Calculated properties

| Compound | Space group | System | Functional | Remark | Result | measured |
|---|---|---|---|---|---|---|
| NaCl-type cadmium sulfide | - | under 3 GPa pressure | GGA-PBE | - | volume 20.0 Å³ per atom | CdS (F-43m) at ambient pressure: volume 24.81 Å³/atom (diffraction) |
| HfTa2C3 | P-3m1, No. 164 | -1% uniaxial deformation along [1-100] | SevenNet-0 (machine-learned potential) | - | energy relative to the unstrained cell 1.064 meV/atom; uniaxial stress, positive in tension -2.915 GPa | - |
| LaNaTi2O6 | P4/mmm, No. 123 | - | GGA-PBE | - | formation energy -3.06 eV per atom | - |
| Sn2GeSi3N8 | Pm | -3% biaxial strain in the (010) plane, other dimensions held | GGA-PBE | - | electron effective mass 0.34 electron masses | - |
| BaO2 (barium peroxide) | Pnma, No. 62 | - | GGA-PBE | - | volume 18.1 Å³ per atom | BaO2 (I4/mmm): volume 16.33 Å³/atom (diffraction) |
| Zr2NCl | P-6m2, No. 187 | -1.2% equibiaxial strain in (0001) | PET-OMat-S (machine-learned potential) | - | energy relative to the unstrained cell 5.325 meV/atom; mean in-plane stress, positive in tension -4.768 GPa | - |
| GeAs2S2Te2 | I-4m2, No. 119 | - | GGA-PBEsol | - | volume 23.9 Å³ per atom | - |
| BAlSb2 | P-4m2 | - | GGA-PBE | doubtful: the k-mesh, or the interpolation on it, may be too coarse | longitudinal speed of sound in a polycrystal 4.830 km/s; transverse speed of sound in a polycrystal 2.715 km/s; elastic Debye temperature 312.4 K | - |
| Al2AsSb | P3m1 | - | PET-MAD-S 1.6 (machine-learned potential) | without LO-TO splitting | highest zone-center phonon 351 cm⁻¹ | - |
| HfWO5 | Pm | - | CHGNet 0.3.0 (machine-learned potential) | - | volume 14.2 Å³ per atom | - |
| Ti2TaNbSi8 | Pm, No. 6 | - | r2SCAN meta-GGA | - | shortest distance from Si to its first shell of neighbours 2.392 Å; longest distance from Si to its first shell of neighbours 2.892 Å | - |
| monoclinic gallium oxide | - | +1.2% equibiaxial strain in (001) | GFN1-xTB (tight binding) | - | energy relative to the unstrained cell 2.561 meV/atom; mean in-plane stress, positive in tension 2.956 GPa | - |
| Sc7Cl10 (heptascandium decachloride) | C2/m, No. 12 | -1% equibiaxial strain in (001) | GGA-PBEsol | - | calculated band gap 0.00 eV | - |
| γ-nickel | - | - | GGA-PBE | - | density of states within about 0.2 eV of the Fermi level 1.696 states/eV per atom; mean Fermi velocity 2.758 10⁵ m/s; spin polarisation near the Fermi level -79.48 %; shear modulus (Hill average) 93.12 GPa; Young's modulus (Hill average) 241.3 GPa; elastic constant C11 273.7 GPa | shear modulus 76 GPa (electroformed), Young's modulus 218 GPa (mean of published measurements), C11 246.5 GPa (fcc) |
| rhombohedral antimony | R-3m, No. 166 | +1.5% uniaxial deformation along [11-20] | GGA-PBE | without LO-TO splitting | highest zone-center phonon 143 cm⁻¹ | Sb (R-3m): highest zone-centre phonon 150 cm⁻¹ (at room temperature, by Raman spectroscopy, on crystalline antimony of 99.999% purity) |
| cubic gallium arsenide | - | [110], [001] shear strain component = +2.25% | GFN1-xTB (tight binding) | - | energy relative to the unstrained cell 1.367 meV/atom; shear stress 0.824 GPa | - |